According to AM05, a neutral missing oxygen atom (next to 3 Al and 1 Cu) in AlGaCu<sub>2</sub>O<sub>4</sub> [P-3m1, No. 164] (32-atom cell) has a computed widest DOS gap near the Fermi level E<sub>F</sub> of 1.294 eV and a computed energy of the lowest unoccupied state relative to the highest occupied state of 1.294 eV. Experiment gives undoped CuAl0.5Ga0.5O2 (alloy, R-3m) a band gap of 2.84 eV (optical absorption).
At the HSE06 hybrid DFT level, Na3As-type Na<sub>3</sub>P shows a computed widest DOS gap near the Fermi level E<sub>F</sub> of 1.143 eV and a computed energy of the lowest unoccupied state relative to the highest occupied state of 1.143 eV.
According to GGA-PBEsol, a gallium atom occupying a silicon lattice site (site 4 of 4) in GeSnSi<sub>4</sub>N<sub>8</sub> [P1, No. 1] (1 in 8) has a computed widest DOS gap near the Fermi level E<sub>F</sub> of 2.399 eV and a computed energy of the lowest unoccupied state relative to the highest occupied state of 0.000 eV.
According to GFN1-xTB (tight binding), ordered W<sub>0.5</sub>Mo<sub>0.5</sub>Se<sub>2</sub> [P-6m2, No. 187] (under -1.6% of biaxial strain in the (0001) plane) has a computed widest DOS gap near the Fermi level E<sub>F</sub> of 1.092 eV and a computed energy of the lowest unoccupied state relative to the highest occupied state of 1.092 eV. When W0.5Mo0.5Se2 (monolayer, P63/mmc) is measured, the optical gap is 1.65 eV (monolayer, 12 K, photoluminescence).
According to HSEsol, Mn<sub>3</sub>MgF<sub>8</sub> [Immm, No. 71] has a computed widest DOS gap near the Fermi level E<sub>F</sub> of 4.767 eV, a computed energy of the lowest unoccupied state relative to the highest occupied state of 4.767 eV and a maximum site-projected spin moment of 4.648 μB.
According to GGA-PBE, a neutral missing oxygen atom (site 2 of 4) in SnGeSi<sub>2</sub>O<sub>8</sub> [C2, No. 5] (24-atom cell) has a computed widest DOS gap near the Fermi level E<sub>F</sub> of 3.351 eV and a computed energy of the lowest unoccupied state relative to the highest occupied state of 3.351 eV.
According to HSE06@PBE, alpha-AlRbF<sub>4</sub> [P4/mbm, No. 127] has a computed widest DOS gap near the Fermi level E<sub>F</sub> of 9.148 eV and a computed energy of the lowest unoccupied state relative to the highest occupied state of 9.148 eV.
According to GGA-PBEsol, an yttrium atom occupying a magnesium lattice site (site 1 of 3) in ordered Mg<sub>0.5</sub>Zn<sub>0.5</sub>O [P3m1, No. 156] (1 in 9) has a computed widest DOS gap near the Fermi level E<sub>F</sub> of 1.302 eV and a computed energy of the lowest unoccupied state relative to the highest occupied state of 0.000 eV. When Mg0.5Zn0.5O (alloy, P63mc) is measured, the band gap is 4.5 eV (film).
At the r2SCAN+rVV10 level, a chlorine atom occupying a selenium lattice site (site 2 of 3) in ordered WS<sub>0.5</sub>Se<sub>1.5</sub> [C2/m, No. 12] (8.33% Cl) shows a computed widest DOS gap near the Fermi level E<sub>F</sub> of 0.783 eV and a computed energy of the lowest unoccupied state relative to the highest occupied state of 0.000 eV.
At the GGA-PBEsol level, Co substituting for Li (site 1 of 2) in Li2TaNbO6 [R3] (1 in 8) (remark: doubtful) shows a computed widest DOS gap near the Fermi level E<sub>F</sub> of 1.137 eV.
At the DFT-LDA level, Si<sub>12</sub>CN<sub>15</sub> [P-6, No. 174] shows a computed widest DOS gap near the Fermi level E<sub>F</sub> of 3.026 eV and a computed energy of the lowest unoccupied state relative to the highest occupied state of 0.000 eV.
At the HSE06 hybrid DFT level, a neutral missing arsenic atom (site 3 of 5) in ordered Ga<sub>0.6</sub>Al<sub>0.4</sub>As [P1, No. 1] (30-atom cell) (remark: doubtful: the cells may differ in a second way, such as a distortion that only some of them made, so their differences needn't come from the stated change) shows a computed widest DOS gap near the Fermi level E<sub>F</sub> of 0.542 eV. Measurements on Ga0.6Al0.4As (alloy, F-43m) find a band gap of 1.92 eV (film, 296 K, band-edge photoluminescence peak energy, composition by AES).
At the DFT-LDA level, InAlSb2 [P-4m2] shows a computed widest DOS gap near the Fermi level E<sub>F</sub> of 0.469 eV and a computed energy of the lowest unoccupied state relative to the highest occupied state of 0.469 eV.
According to HSEsol, Mg2CdHgTe4 [Pm] has a computed widest DOS gap near the Fermi level E<sub>F</sub> of 1.430 eV and a computed energy of the lowest unoccupied state relative to the highest occupied state of 1.430 eV.
At the r2SCAN meta-GGA level, Sb substituting for Se in TiSnS3Se [P3m1] (1 in 4) shows a computed widest DOS gap near the Fermi level E<sub>F</sub> of 0.213 eV and a computed energy of the lowest unoccupied state relative to the highest occupied state of 0.000 eV.
According to GFN1-xTB (tight binding), Ge<sub>7</sub>Si<sub>5</sub> [C2, No. 5] has a computed widest DOS gap near the Fermi level E<sub>F</sub> of 0.258 eV and a computed energy of the lowest unoccupied state relative to the highest occupied state of 0.258 eV.